Calculated properties

Task: estimate the r2SCAN+SOC result for SnGeSi [Imm2].
Answer: atomic volume 25.5 Å³ per atom

Q: What does DFT-r2SCAN give for CaF2 [Fm-3m]?
A: The atomic volume is 13.5 Å³ per atom.
As measured, it has a volume of 13.50 Å³/atom (100 K, diffraction).

Q: What does r2SCAN+SOC give for AlIn₃As₄ [Pm]?
A: The atomic volume is 26.9 Å³ per atom.

Q: What does BEEF-vdW give for Cu₃ScY₂ [P4/mmm]?
A: The atomic volume is 20.0 Å³ per atom.

Q: What does DFT-r2SCAN give for Al₂InScN₄ [P2/m] (at 6 GPa)?
A: The atomic volume is 9.9 Å³ per atom.

Task: estimate the DFT-PBEsol result for Ba4B2O6BrCl [P3m1].
Answer: atomic volume 19.9 Å³ per atom

Task: estimate the HISS result for HgCd₄S₃Te₂ [R3m].
Answer: atomic volume 28.7 Å³ per atom

Q: What does DFT (LDA) give for Cd₃Mg₂S₅ [R3m]?
A: The atomic volume is 23.5 Å³ per atom.

Task: estimate the DFT-r2SCAN result for Hf2Mo3VC6 [P3m1].
Answer: atomic volume 10.7 Å³ per atom

Q: What does r2SCAN+rVV10 give for GST-124 [R3m] (+1% biaxial strain in the (0001) plane)?
A: The atomic volume is 31.9 Å³ per atom.

Q: What does SevenNet-0 (machine-learned potential) give for Ga3N2Sb [Cm] (remark: doubtful: it relaxed to a cell whose proportions differ from the given one's by over 8%)?
A: The atomic volume is 17.2 Å³ per atom.

Q: What does DFT-PBEsol give for Cd₃MgOTe₃ [Pm]?
A: The atomic volume is 27.8 Å³ per atom.

Q: What does rev-vdW-DF2 give for Pt₂SrBaGe₆ [Amm2] (-0.5% uniaxial strain along [001])?
A: The atomic volume is 22.1 Å³ per atom.

Task: estimate the DFT-PBEsol result for RuTaSb [F4̄3m].
Answer: atomic volume 19.2 Å³ per atom

Q: What does rVV10 give for La₄AsPBr₄ [C2/m]?
A: The atomic volume is 32.4 Å³ per atom.

Task: estimate the MS1 result for HfFe4Pd [F-43m].
Answer: atomic volume 13.2 Å³ per atom